HfZrMo2O8 (C222) was studied in DFT-PBEsol (remark: doubtful), where its maximum spin magnetic moment on a single atom equals 0.945 Bohr magnetons.
Within PBE0, α-quartz-type FePO4 (P3_121) (under biaxial strain of -1% in the (11-20) plane) (remark: not the ground state) is found to have a maximum spin magnetic moment on a single atom of 4.204 Bohr magnetons. Experimentally, FePO4 (Pnma) has an ordered moment of 4.15 μB (for Fe, at 2 K, by neutron diffraction, on a powder).
Li3Mn2Ni5O12 (C2) was studied in PBE+U, where its maximum spin magnetic moment on a single atom equals 3.190 Bohr magnetons.
Within DFT-PBEsol, RuCoSi2 (P2_1) is found to have a maximum spin magnetic moment on a single atom of 0.555 Bohr magnetons.
Within DFT-PBE, ZrFe2C (Fm-3m) (on the lattice of TiFe2C) is found to have a maximum spin magnetic moment on a single atom of 0.000 Bohr magnetons.
Within optB86b-vdW, MnHg2S3 (I-4m2) is found to have a maximum spin magnetic moment on a single atom of 3.968 Bohr magnetons.
Ti2AlSe4 (Fd-3m) (pressurized to 9 GPa) was studied in SCAN (remark: doubtful), where its maximum spin magnetic moment on a single atom equals 1.040 Bohr magnetons.
Within DFT-r2SCAN, AgEuHfWO6 (F-43m) is found to have a maximum spin magnetic moment on a single atom of 6.515 Bohr magnetons.